Calculated properties

1. Hg2 S2 Te3 Zn3 (R3m), -0.5% (10-10) biaxial strain: r2SCAN+rVV10 cell volume per atom 26.8 Å³ per atom
2. SrMn2Sb2 (I4/mmm), at 0.5 GPa: r2SCAN cell volume per atom 26.2 Å³ per atom
3. Ag1 V5 (P2/m): r2SCAN+SOC cell volume per atom 13.9 Å³ per atom
4. C1 Ge3 Sn6 (R3m), at 1.5 GPa: HSEsol cell volume per atom 26.0 Å³ per atom
5. B1 Lu1 O3 (Pmmn): PBEsol cell volume per atom 11.6 Å³ per atom [experiment: B1 Lu1 O3 (R-3c): volume = 11.31 Å³/atom (diffraction)]
6. B1 C1 La4 Pd2 Zn2 (I4/mmm), -1.2% uniaxial deformation along [100]: HSE06 cell volume per atom 23.3 Å³ per atom
7. Ag1 La1 Pt2 Tl2 (Cccm): HSE06 cell volume per atom 22.2 Å³ per atom
8. Ag1 Hf1 Mg4 (P4/mmm): PBEsol cell volume per atom 20.4 Å³ per atom